Computed values

We ran DFT-PBE on the (101) surface of ThCr2Si2-type BaRu$_2$As$_2$ (slab thickness = 4.0 Å) and found that its electron affinity is 4.14 eV.
When CsGaS$_2$-mC16 is calculated with MACE-MPA-0 (machine-learned potential), the volume is 33.1 Å³ per atom. As measured, it has a volume of 30.83 Å³/atom (diffraction).
When Lu3TaO7 (space group Cmcm) is calculated with DFT-PBE, the density is 9.783 g/cm³, the mean distance to the nearest neighbour is 2.071 Å, the lattice constant a is 10.38 Å, the lattice constant b is 7.248 Å, the lattice constant c is 7.378 Å and the mean distance from Ta to its 6 nearest neighbours is 1.974 Å.
When titanium substituting for aluminum (TiAl) in aluminum antimonide (space group P3m1) (substitution level 1/18) is calculated with HSEsol, the calculated gap between filled and empty levels is 1.557 eV, the net spin moment of the cell is 1 μB and the largest spin moment on one atom is 0.919 μB.
When the (11-20) surface of HfMoCN (space group P3m1) (slab thickness = 7.5 Å) is calculated with DFT-r2SCAN (remark: doubtful: it includes the strain energy of another functional's geometry), the surface energy is 2.74 J/m².
We ran WC on TiVCo4Sn2 (space group P4/mmm) and found that its density of states within about 0.4 eV of the Fermi level is 0.873 states/eV per atom, its spin polarisation near the Fermi level is 8.37 % and its largest spin moment on one atom is 0.987 μB.
When an atomically thin sheet of TiSn$_4$S$_{10}$ (space group C2/m) (1L) is calculated with LAK, the calculated smallest direct gap is 1.450 eV.
We ran DFT-PBEsol on In$_2$GaAl$_2$As$_5$ (space group R3m) and found that its formation energy is -0.29 eV per atom.
When a neutral Ge-on-Sc antisite (site 2 of 2) in GeSc2Te4 (space group I-4m2) (35-atom cell, from the pure elements) is calculated with DFT-PBE, the formation energy is 3.19 eV.
We ran DFT-PBEsol on antimony substituting for titanium (SbTi) in BaSrTiSnO$_6$ (space group I-4) (substitution level 1/4) (remark: doubtful: the moment doesn't fit the electron count, so bands are partly filled on this k-mesh) and found that its calculated widest gap near the Fermi level is 2.233 eV and its calculated gap between filled and empty levels is 0.000 eV.
When InGaAlAs3 (space group Imm2) is calculated with r²SCAN+D3(BJ), the lowest optical phonon at the zone centre (negative if imaginary) is 61.27 cm⁻¹.
When a neutral Ge vacancy in Ru4GeSi3 (space group R3) (32-atom cell) is calculated with DFT-r2SCAN, the mean outward shift of the defect site's first shell of neighbours is -0.066 Å and the largest shift of a host atom is 0.140 Å.
We ran PET-OMAD-S (machine-learned potential) on Ga2Ta3 (space group P4/mbm) and found that its formation energy is -0.33 eV per atom.
When CaAg (space group Cmcm) is calculated with PET-OMAD-S (machine-learned potential), the volume is 25.7 Å³ per atom. In experiments on it, the volume is 27.05 Å³/atom (diffraction).
We ran WC on the (100) surface of NbW (space group Cmmm) (6.4 Å film) and found that its work function is 3.29 eV.
We ran DFT-PBE on Ag substituting for Rh (14-fold site) in Li2ZrRh4Bi (space group R-3m) (25% Ag) and found that its lattice constant a is 4.448 Å, its lattice constant c is 23.39 Å, its mean distance from the doped site to its 14 nearest neighbours is 3.049 Å and its change in volume per atom is 6.683 %.